Simulation summary

With GGA-PBE, we obtain for orthorhombic sodium chromate (remark: doubtful) a hole mass (harmonic mean over directions) of 3.662 m_e.

With GGA-PBE, we obtain for BaPbZrNbO6 [P4mm] a density of 7.201 g/cm³, a mean distance to the nearest neighbour of 2.228 Å, a lattice constant a of 4.158 Å, a lattice constant c of 8.329 Å and a mean distance from the Nb site to its first shell of neighbours of 2.015 Å.

Calculations on α-quartz silica [P3121] (-1.2% biaxial strain in the (0001) plane) with Tersoff (force field) yield an energy relative to the unstrained cell of 1.360 meV/atom and a mean in-plane stress, positive in tension of -1.314 GPa.

Calculations on ZrTi3Si4 [Pm] with optB88-vdW yield a density of states within about 0.2 eV of the Fermi level of 0.320 states/eV per atom.

With LDA, we obtain for Pt [Fm-3m] (-1.2% biaxial strain in the (111) plane) a lattice constant a of 3.890 Å, a density of 22.02 g/cm³, a mean distance to the nearest neighbour of 2.726 Å, a shortest distance from Pt to its first shell of neighbours of 2.726 Å, a longest distance from Pt to its first shell of neighbours of 2.776 Å and a strain normal to the (111) plane of 1.490 %. Experimentally, unstrained Pt (fcc, Fm-3m) has a = 3.914 Å. Experimentally, unstrained Pt (native platinum, Fm-3m) has a density of 21.45 g/cm³.

With r²SCAN, we obtain for NbTiN2 [P-6m2] a calculated band gap of 0.00 eV.

With GGA-PBEsol, we obtain for Re2SeTe3 [P3m1] a calculated band gap of 0.00 eV.

With GGA-PBE, we obtain for CoFeNi2 [P4mm] (-2% uniaxial strain along [001]) a density of states within about 0.2 eV of the Fermi level of 1.013 states/eV per atom, a mean Fermi velocity of 2.815 10⁵ m/s, a spin polarisation near the Fermi level of -67.41 %, a largest spin moment on one atom of 2.600 μB, an energy relative to the unstrained cell of 2.626 meV/atom and a uniaxial stress, positive in tension of -3.370 GPa.

With rev-vdW-DF2, we obtain for CdGeS2 [I4/mcm] (+3.6% biaxial strain in the (001) plane, other dimensions held) a density of states at the Fermi level of 0.363 states/eV per atom, an energy relative to the unstrained cell of 4.172 meV/atom and a mean in-plane stress, positive in tension of 0.711 GPa.

With rev-vdW-DF2, we obtain for schuetteite (Hg3SO6) [P3121] (+1.2% biaxial strain in the (0001) plane) an electron effective mass of 0.34 m_e.

Calculations on kotoite-type Mg3B2O6 with HSE06@PBE yield a calculated band gap of 7.02 eV.

With GGA-PBEsol, we obtain for Y5LuTa2O14 [C2/m] (on the lattice of LaY5Ta2O14) (remark: doubtful) an electron effective mass of 1.76 m_e.

With GGA-PBEsol, we obtain for ordered CuS0.8Te0.2 [Cm] a mean distance from the Cu site to its 4 nearest neighbours of 2.283 Å.

Calculations on BaPbSn2O6 [P4/mmm] with HSE06@PBE yield a calculated band gap of 2.93 eV.

With LDA, we obtain for a freestanding sheet of Ga4N3Cl3 (+2% uniaxial strain along a shortest lattice vector) an electron effective mass of 0.35 m_e.

With r²SCAN, we obtain for Ti8CN3 [C222] (+3.6% biaxial strain in the (001) plane) a longest distance from C to its first shell of neighbours of 2.113 Å and a strain normal to the (001) plane of -2.517 %.

With GGA-PBEsol, we obtain for hcp Ni [P63/mmc] a Poisson's ratio (Hill average) of 0.330, a longitudinal speed of sound in a polycrystal of 6.035 km/s, a transverse speed of sound in a polycrystal of 3.039 km/s and an elastic Debye temperature of 464.8 K. Measurements on Ni (Fm-3m) find a Poisson's ratio of 0.3 (annealed), a longitudinal speed of sound of 6.04 km/s (298 K) and a transverse speed of sound of 3078 m/s, or 3.078 km/s (polycrystal, hard). Measurements on Ni (face-centered cubic, Fm-3m) find a Debye temperature of 450 K (calorimetric, low-temperature specific heat).

With GGA-PBEsol, we obtain for HfZrO4 [Pc] (at 8 GPa) a hole mass (harmonic mean over directions) of 1.524 m_e.

Calculations on tetragonal strontium magnesium tungstate (+2% biaxial strain in the (001) plane) with GGA-PBE yield a volume of 13.0 Å³/atom.

With r²SCANh, we obtain for ordered Ba0.5Sr0.5TiO3 [R3m] (+1% biaxial strain in the (0001) plane) a calculated smallest direct gap of 3.404 eV. Measurements on Ba0.5Sr0.5TiO3 (alloy, Pm-3m) find a smallest direct gap of 3.96 eV (film, optical transmittance).

Calculations on CaF2-type cobalt disilicide (at 10 GPa) with GFN1-xTB (tight binding) yield a volume of 13.0 Å³/atom. As measured, CoSi2 (Fm-3m) at ambient pressure has a volume of 12.87 Å³/atom (diffraction).

With rSCAN, we obtain for cotunnite (lead chloride) (+3.6% biaxial strain in the (010) plane, other dimensions held) a hole mass (harmonic mean over directions) of 2.662 m_e.

Calculations on NiAs-type iron(II) oxide (+1.5% uniaxial strain along [11-20]) with LDA yield a density of states within about 0.2 eV of the Fermi level of 0.880 states/eV per atom, a mean Fermi velocity of 1.808 10⁵ m/s and a largest spin moment on one atom of 3.207 μB. As measured, FeO (Fm-3m) has an ordered moment of 4.03 μB (for Fe, for the composition Fe₀.₉₉O, at 8 K, by neutron diffraction, on a powder).

Calculations on ScGaO3 [R32] with r²SCAN (remark: doubtful: it includes the strain energy of another functional's geometry) yield a formation energy of -2.93 eV/atom.

With GGA-PBEsol, we obtain for ordered Ga0.25Al0.75N [Cm] a volume of 10.7 Å³/atom.

Calculations on ordered Cs0.5Rb0.5PbBr3 [P4/mmm] with GGA-PBE yield a density of 4.288 g/cm³, a mean distance to the nearest neighbour of 3.235 Å, a lattice constant a of 5.994 Å, a lattice constant c of 23.98 Å and a mean distance from the Pb site to its 6 nearest neighbours of 2.997 Å.

With MACE-MPA-0 (machine-learned potential), we obtain for ordered Ir2Ge0.75Si0.25 [Pmm2] a lowest optical phonon at the zone centre (negative if imaginary) of -99.25 cm⁻¹.

With PET-OMat-S (machine-learned potential), we obtain for B2 ZrCu a volume of 17.4 Å³/atom.

Calculations on Li2TaNbO6 [R3] (+0.75% biaxial strain in the (0001) plane) with HSE06@PBE yield a calculated band gap of 5.99 eV.

With LDA, we obtain for monoclinic ZrO2 [P21/c] (remark: doubtful) a hole mass (harmonic mean over directions) of 2.336 m_e.

With PBE0@PBE, we obtain for a freestanding sheet of ordered WS1.5Se0.5 (+4% biaxial strain in its plane) (remark: doubtful) an ionization potential of 6.12 eV.

With PBE+D3(BJ), we obtain for NbMo3S7Se [P3m1] (+1% biaxial strain in the (0001) plane) (remark: doubtful) a density of states within about 0.4 eV of the Fermi level of 0.191 states/eV per atom.